[HSE06+D3(BJ)] monoclinic PdF5 [C2/c], neutral F vacancy defect (Vac_F) (site 3 of 3), 36 atoms/cell: density of states within about 0.4 eV of the Fermi level = 0.395 states/eV per atom
[hybrid DFT (HSE06)] orthorhombic AgCuAu2Sn2 [Cmme], (010) slab, d_slab = 13.3 Å: density of states within about 0.2 eV of the Fermi level = 0.337 states/eV per atom
[N12] YNi2In [P63/mmc], neutral Y-on-In antisite, 32-atom cell: density of states within about 0.4 eV of the Fermi level = 0.676 states/eV per atom
[DFT (r2SCAN)] monoclinic Na5NpO6 [C2/m], Cl-for-O substitution (Cl_O) (site 1 of 2), 1/18 substitution: net spin moment of the cell = 1 μB, largest spin moment on one atom = 0.986 μB
[PET-MAD-S 1.6 (machine-learned potential)] tetragonal RbNaCd2Bi2 [P4mm]: volume = 34.0 Å³/atom
[hybrid DFT (HSE06)] monoclinic PbCdSn2Te4 [C2/m], (010) slab, d_slab = 4.4 Å: calculated smallest direct gap = 1.492 eV
[hybrid DFT (HSE06)] Y2C electride [R-3m], (11-20) slab, d_slab = 7.1 Å: density of states within about 0.2 eV of the Fermi level = 0.494 states/eV per atom
[DFT (r2SCAN)] Ni2AgIn2, slab cut parallel to the (0001) plane, about 10 Å thick, orientation given in the ordered crystal's axes, with palladium in place of the outermost indium: density of states within about 0.2 eV of the Fermi level = 0.548 states/eV per atom
[TM] Au5In [R32], Al substituting for In, 1 in 4 (remark: doubtful): density of states within about 0.4 eV of the Fermi level = 0.325 states/eV per atom
[DFT (r2SCAN)] cubic Hf2Ru6C [Fm-3m], (111) slab, d_slab = 4.6 Å: mean distance to the nearest neighbour = 2.161 Å, distance between the film's outermost nuclei = 2.179 Å, shortest distance between two atoms = 2.016 Å
[DFT (PBEsol)] V12Al3Ge [Pmmm], Zn substituting for Al (site 2 of 2), 1 in 6: density of states within about 0.4 eV of the Fermi level = 1.351 states/eV per atom
[DFT (r2SCAN)] tetragonal ordered Ni3In0.5Ga0.5 [P4/mmm], neutral In on the Ni site (In_Ni) (next to 4 In and 8 Ni), 32 atoms/cell: density of states within about 0.4 eV of the Fermi level = 0.643 states/eV per atom, spin polarisation near the Fermi level = -41.56 %, net spin moment of the cell = 5.102 μB, largest spin moment on one atom = 0.455 μB
[DFT (PBEsol)] trigonal Ti2MnF9 [P-3m1], Zr-for-Ti substitution (Zr_Ti), with 25% zirconium: density of states within about 0.4 eV of the Fermi level = 0.392 states/eV per atom, spin polarisation near the Fermi level = 78.97 %, net spin moment of the cell = 12 μB, largest spin moment on one atom = 4.278 μB
[PET-OMat-S (machine-learned potential)] orthorhombic LuCuSrSe3 [Cmcm]: bulk modulus = 50 GPa
[hybrid DFT (HSE06)] Sr2SbSnP [P21/m], (010) surface, 13.2 Å film: mean distance to the nearest neighbour = 2.777 Å, distance between the film's outermost nuclei = 11.84 Å, shortest distance between two atoms = 2.405 Å
[WC] cubic NiAu7 [Fm-3m], Pd-for-Au substitution (Pd_Au) (next to 10 Au and 2 Ni), 1/28 substitution (remark: doubtful: it includes the strain energy of another functional's geometry): substitution energy = -0.22 eV
[DFT (r2SCAN)] orthorhombic Sc3As2 [Pnma]: lattice constant a = 7.141 Å, lattice constant b = 3.878 Å, lattice constant c = 14.77 Å; vs observed: a = 7.142, b = 3.87, c = 14.707 Å (cell quoted from ICSD 611359, on the paper's own axes)
[DFT (LDA)] tetragonal CdHgGeSiP4 [I-4]: energy of mixing from Cd2GeSiP4 and Hg2GeSiP4 in the I-4 structure = -0.101 meV/atom, hole mass (harmonic mean over directions) = 0.237 m_e, shear modulus (Hill average) = 42.48 GPa, Young's modulus (Hill average) = 109.6 GPa, elastic constant C11 = 128.6 GPa, elastic constant C12 = 68.66 GPa
[rVV10] monoclinic MnTa2S6 [C2/m], freestanding sheet, 2L: calculated band gap = 0.00 eV
[hybrid DFT (HSE06)] monoclinic Y5Ru2O12 [C2/m]: calculated widest gap near the Fermi level = 1.836 eV, calculated gap between filled and empty levels = 1.836 eV, largest spin moment on one atom = 1.558 μB
[DFT (r2SCAN)] NbNiSn [P63/mmc], In substituting for Sn, 1 in 12: substitution energy = 0.21 eV
[hybrid DFT (HSE06)] triclinic FeSb2Se4 [P-1], Br-for-Se substitution (Br_Se) (site 2 of 4), 1/16 substitution (remark: not the ground state; doubtful: the cells may differ in a second way, such as a distortion that only some of them made, so their differences needn't come from the stated change): net spin moment of the cell = 15 μB, largest spin moment on one atom = 3.510 μB
[PET-MAD-S 1.6 (machine-learned potential)] tetragonal Pt2Sn [I4/mmm], (100) slab, d_slab = 5.9 Å: surface energy = 1.47 J/m2
[DFT (r2SCAN)] orthorhombic Zr4VMo5Ir2 [Amm2]: volume = 17.6 Å³/atom